First-principles data

crystal	symmetry	case	method	remark	result	lab value
KYHg2F8	Pmmm	-	r²SCAN	-	V$_{zz}$ at the K nucleus 1.93 ×10²¹ V/m²; electric field gradient asymmetry η at the potassium nucleus 0.57; size of the K NMR quadrupolar coupling C$_{Q}$ 2.81 MHz; highest K NQR frequency 1.48 MHz; V$_{zz}$ at the Y nucleus 5.52 ×10²¹ V/m²; electric field gradient asymmetry η at the yttrium nucleus 0.21	-
Ni2PtZn	I4/mmm	-	r²SCAN	-	saturation magnetization 0.32 T; degree of spin polarisation at the Fermi energy -62 %	-
GaCrTi3Se8	R3m	-	r²SCAN	-	ΔE$_{f}$ -1.1 eV atom⁻¹	-
yttrium silver scandium telluride (YAg$_{3}$Sc$_{2}$Te$_{6}$)	C2/m	-	r2SCAN+rVV10	-	bulk/shear modulus ratio 3.10; longitudinal sound velocity 3.56 km/s; transverse sound velocity 1.69 km/s; Debye sound velocity v$_{D}$ 1.90 km/s; T$_{D}$ 188 K; amorphous limit of the lattice thermal conductivity 0.43 W m-1 K-1	-
CaPt2	P63/mmc	-	r²SCAN	-	ω$_{p}$ 3.06 eV; Fermi velocity v$_{F}$ (rms) 3.73 ×10⁵ m/s; ρ·λ 21.7 ×10⁻¹⁶ Ω m²; plasma frequency along the direction where it is lowest 2.51 eV; largest intraband plasma frequency 3.30 eV; ρλ along the most favorable axis 20.2 ×10⁻¹⁶ Ω m²	-
bismuth plutonium oxide (Bi$_{2}$PuO$_{6}$)	Immm	-	r²SCAN	-	net magnetic moment μ 0.2 μ_B/atom	-
Sr-Ag-Ga compound Sr$_{2}$Ag$_{5}$Ga$_{5}$	Pmmm	-	r²SCAN	-	cell volume per atom 20 Å^3/atom	-
Mg5Pd4Ga	P4/mmm	-	r²SCAN	-	reflectance at 450 nm 60 %; reflectance at 550 nm 72 %; reflectance at 633 nm 75 %; reflectance at 650 nm 76 %	-
La-Mg-Pd-Al compound LaMg$_{2}$Pd$_{4}$Al	R$\bar{3}$m	-	r²SCAN	-	ΔE$_{f}$ -0.8 eV atom⁻¹	-
lanthanum bismuth antimonide (LaBiSb$_{2}$)	P4/mmm	-	r2SCAN+rVV10	-	ω$_{p}$ 6.75 eV; Fermi velocity v$_{F}$ (rms) 9.75 ×10⁵ m/s; ρ·λ 11.1 ×10⁻¹⁶ Ω m²; plasma frequency along the direction where it is lowest 6.64 eV; largest intraband plasma frequency 6.80 eV; ρλ along the most favorable axis 11.1 ×10⁻¹⁶ Ω m²	-
ordered YAlGe$_{0.5}$Si$_{0.5}$	Amm2	-	r²SCAN	-	⟨q$_{Bader}$⟩(Y) 1.56 e; ⟨q$_{Bader}$⟩(Al) 0.66 e; ⟨q$_{Bader}$⟩(Ge) -2.11 e; ⟨q$_{Bader}$⟩(Si) -2.31 e	-
Ba-Rh-Ga-Sn compound BaRh$_{2}$GaSn	I4mm	119Sn Mössbauer spectroscopy	r²SCAN	-	isomer shift at Sn nuclei (CaSnO$_{3}$ or SnO$_{2}$ standard) 1.89 mm/s; quadrupole splitting ΔE$_{Q}$ of Sn -0.25 mm/s; V$_{zz}$ at the Sn nucleus 2.97 ×10²¹ V/m²; electric field gradient asymmetry η at the tin nucleus 0.00	-
Ti-Fe-Ru compound Ti$_{3}$Fe$_{2}$Ru	P4/mmm	-	r²SCAN	-	cell volume per atom 13 Å^3/atom	-
Mg-Ti-Pd compound MgTi$_{5}$Pd$_{6}$	Immm	-	r²SCAN	-	ΔE$_{f}$ -0.6 eV atom⁻¹	-
La3Ir2Pd2Ge4	Immm	-	r²SCAN	-	real relative permittivity (n² − k²) at 633 nm 3.6; imaginary permittivity ε″ at 633 nm 14	-
lanthanum titanium niobium oxide (LaTiNbO$_{6}$)	P$\bar{3}$1c	-	r²SCAN	-	C11 280 GPa; C12 141 GPa; C13 96.0 GPa; C33 170 GPa; C44 53.0 GPa; C15 26.6 GPa	-
Pb$_{4}$SeCl$_{6}$	Cm	-	HSE06	-	computed band gap 2.9 eV	-
magnesium ruthenium germanide (Mg$_{2}$RuGe)	P6$_{3}$/mmc	-	r²SCAN	-	d$_{NN}$(Ru–Ge) 2.46 Å; nearest-neighbour Mg–Mg distance 2.86 Å	-
C$_{10}$H$_{10}$F$_{4}$N$_{3}$NbO	Cc	-	r²SCAN	-	r2SCAN band gap before spin-orbit correction 2.91 eV	-
strontium copper phosphide (Sr$_{2}$CuP$_{2}$)	C2/m	-	r²SCAN	-	G-modulus 40.5 GPa; Young modulus 99.4 GPa; Poisson's ratio (μ) 0.23; ρ$_{calc}$ 4.35 g/cm³; bulk modulus under hydrostatic loading 60.8 GPa; Ranganathan–Ostoja-Starzewski anisotropy index 0.40	-
BaMgRuIn2	P4/mmm	-	r²SCAN	-	D(E$_{F}$) 0.41 per eV per atom	-
lanthanum silver silicide (LaAg$_{4}$Si$_{2}$)	Cmmm	-	r²SCAN	-	cell volume per atom 19 Å^3/atom	-
lanthanum mercury iodide (La$_{2}$HgI$_{6}$)	P$\bar{3}$1m	-	r2SCAN+rVV10 shifted to the HSE06 gap	-	computed absorption edge offset above E$_{g}$ 0.46 eV; energy at which direct absorption first reaches 10 per micrometre 3.09 eV; 589 nm absorption coefficient due to k-conserving transitions 0.00 per μm; ideal PCE at 0.5 μm absorber thickness (direct transitions only) 5.2 %	-
Na$_{2}$SO$_{4}$ (anhydrous sodium sulfate)	Pnma	-	r²SCAN	-	V$_{zz}$ at the S nucleus 0.39 ×10²¹ V/m²; electric field gradient asymmetry η at the sulfur nucleus 0.76; size of the S NMR quadrupolar coupling C$_{Q}$ 0.660 MHz; highest S NQR frequency 0.360 MHz	-
perovskite terbium scandate	-	-	HSE06	4f levels left out	computed smallest valence-to-conduction band separation at the same k-point 6.34 eV	TbScO3 (Pnma): optical gap = 5.61 eV (extrapolated as a direct edge, at an unstated temperature, by spectroscopic ellipsometry, on a film)
Y-Rh-Pd-Ga compound Y$_{2}$RhPd$_{3}$Ga$_{4}$	P$\bar{4}$m2	-	r²SCAN	-	cell volume per atom 18 Å^3/atom	-
ordered Hf$_{0.5}$Ti$_{0.5}$Pt	Amm2	-	r²SCAN	-	cell volume per atom 18 Å^3/atom	-
AgPtRhO4	Imma	-	r²SCAN	-	ΔE$_{hull}$ 41 meV/atom; E$_{coh}$ per atom 4.27 eV atom⁻¹; ρ$_{calc}$ 8.89 g/cm³; formation energy with SOC -0.658 eV atom⁻¹	-
Sc$_{3}$CSb	Cmmm	-	r²SCAN	-	Sc 3d electron count per atom (filled states) 1.9; occupied Sc 3d band center relative to the Fermi level -2.42 eV; C 2p electron count per atom (filled states) 3.5; occupied C 2p band center relative to the Fermi level -2.92 eV; Sb 5s electron count per atom (filled states) 1.6; occupied Sb 5s band center relative to the Fermi level -10.21 eV	-
ScO (scandium monoxide)	P6$_{3}$/m	-	r²SCAN	-	C11 167 GPa; C12 59.8 GPa; C13 95.2 GPa; C33 204 GPa; C44 24.7 GPa	-
Mn2AsP	Pmma	-	r²SCAN	-	saturation magnetization 1.27 T; degree of spin polarisation at the Fermi energy 12 %	-
niobium molybdenum boride (NbMoB)	Cmcm	-	r²SCAN	-	nearest-neighbour B–B distance 1.88 Å; d$_{NN}$(Nb–B) 2.40 Å; d$_{NN}$(Mo–B) 2.50 Å	-